Formula & Symmetry & Case & experiment & Functional & Remark & Result \\
\hline
chalcopyrite silver gallium sulfide & #122 & - & formation enthalpy = -302.8 kJ/mol (298 K, EMF) & LAK & - & formation energy -0.73 eV per atom \\
h-terbium indate & - & - & - & HSE & 4f levels left out & calculated least direct gap 3.82 eV \\
ZrSnS$_3$ & #62 & - & volume = 23.63 Å³/atom (295 K, diffraction) & GGA-PBEsol & - & volume 23.1 Å³ per atom \\
cubic Hf3N4 & I-43d & - & volume = 10.75 Å³/atom (diffraction) & vdW-DF3-opt2 & - & volume 10.6 Å³ per atom \\
trigonal magnesium bismuthide & - & - & a = 4.675, c = 7.39 Å (hexagonal) & HSE & - & lattice constant a 4.669 Å; lattice constant c 7.367 Å \\
chalcopyrite AgFeSe2 & I-42d & - & - & OFR2 & - & volume 23.1 Å³ per atom \\
calcium metavanadate & #12 & - & static permittivity = 10.2 (ceramic, microwave frequency) & B3LYP & it relaxed far from the starting structure & static dielectric constant 10.4 \\
NdAlGe & #109 & - & - & MS2 & - & volume 21.6 Å³ per atom \\
hafnium tin carbide MAX phase & - & - & bulk modulus = 169 GPa (MAX phase) & PBEsol, Reuss's bound at 300 K, on the crystal relaxed again in that & - & bulk modulus 144 GPa \\
Pb$_2$Nb$_2$O$_3$(SeO$_3$)$_4$ & #15 & structure relaxed at the r²SCAN level & - & G₀W₀@PBE & - & calculated least direct gap 4.59 eV \\
antifluorite magnesium silicide & - & - & C44 = 46.4 GPa (300 K) & r²SCAN0 & - & elastic constant C33 134 GPa; elastic constant C44 52.3 GPa; elastic constant C66 52.3 GPa \\
hcp magnesium & #194 & - & shear modulus = 17 GPa (298 K, annealed), Young's modulus = 45 GPa (soft), Poisson's ratio = 0.29 (polycrystal, 295 K), C11 = 59.7 GPa (experimental value quoted from the AIP Handbook), C12 = 25.91 GPa (hcp, 80 K), C13 = 21.7 GPa & revTPSS & - & isotropic shear modulus 20.2 GPa; isotropic Young's modulus 51.4 GPa; isotropic Poisson's ratio 0.276; elastic constant C11 67.2 GPa; elastic constant C12 29.5 GPa; elastic constant C13 21.0 GPa \\
ilmenite cobalt titanate & - & - & static permittivity = 18.96 (powder, 0 K, capacitance at 1 kHz) & RPBE & - & static dielectric constant 31.4 \\
MnWO4 & P2/c & - & formation enthalpy = -1305 kJ/mol (monoclinic, 298 K) & optB88-vdW & - & formation energy -2.22 eV per atom \\
CsYCdSe$_3$ & #63 & - & - & HSEsol & - & formation energy -1.57 eV per atom \\
KSi2P3 & C2/c & - & - & DFT-LDA & - & calculated least direct gap 0.97 eV \\
Sc$_5$Pb$_3$ & #193 & - & - & PBE0 & - & net magnetic moment 0.00 μB per atom \\
boron nitride & #216 & - & static permittivity = 7.1 (cubic, 300 K, IR reflectivity) & GGA-PBEsol & - & static dielectric constant 6.9 \\
monazite lanthanum phosphate & - & - & a = 6.839, b = 7.075, c = 6.508 Å (monazite, P21/n setting, powder XRD, on the paper's own axes) & r²SCAN+D3 & - & lattice constant a 6.494 Å; lattice constant b 7.071 Å; lattice constant c 8.279 Å; cell angle β 126.60 degrees \\
L21 Ru$_2$MnGa & - & - & - & SCAN & - & formation energy -0.34 eV per atom \\
Mg$_2$Cu & #70 & - & formation enthalpy = -28.65 kJ/mol (calorimetry) & r²SCAN+rVV10 & - & formation energy -0.08 eV per atom \\
α-quartz-type gallium arsenate & #152 & - & a = 4.993, c = 11.366 Å (293 K, diffraction) & revPBE & - & lattice constant a 5.200 Å; lattice constant c 11.755 Å \\
FeSiO3 & Pbca & - & - & B3LYP & - & spin moment of Fe 3.49 μB \\
LiCrGe2O6 & P21/c & - & - & MS2 & - & bulk modulus 108 GPa \\
D023 zirconium trialuminide & #139 & - & formation enthalpy = -206 kJ/mol (at 298 K, by solution calorimetry) & B3LYP & - & formation energy -0.56 eV per atom \\
wurtzite-stannite Cu2CdGeS4 & Pmn21 & - & - & rVV10 & - & formation energy -0.44 eV per atom \\
diaspore (AlO(OH)) & Pnma & - & a = 9.421, b = 2.845, c = 4.401 Å (diffraction, on the paper's own axes) & r²SCANh & - & lattice constant a 9.388 Å; lattice constant b 2.836 Å; lattice constant c 4.393 Å \\
CaZn$_2$ & #74 & - & - & optB86b-vdW & - & isotropic shear modulus 24.8 GPa; isotropic Young's modulus 63.7 GPa; isotropic Poisson's ratio 0.282; elastic constant C11 108 GPa; elastic constant C12 16.8 GPa; elastic constant C13 37.6 GPa \\
α-cadmium phosphide & - & - & formation enthalpy = -120 kJ/mol, or -0.24 eV/atom (298 K, thermochemical tables) & vdW-DF2 & - & formation energy -0.06 eV per atom \\
claudetite (As2O3) & P21/c & - & formation enthalpy = -313 kcal/mol for As4O6 (monoclinic, 298 K) & PET-OMat (a learned potential that was trained on PBE), at its own relaxed structure and not DFT's & - & formation energy -1.19 eV per atom \\
Cr2N & P-31m & - & - & revPBE & - & spin moment of Cr 1.23 μB \\
cubic tin telluride & - & - & a = 6.327 Å (NaCl type, tin-saturated) & BLYP & - & lattice constant a 6.598 Å \\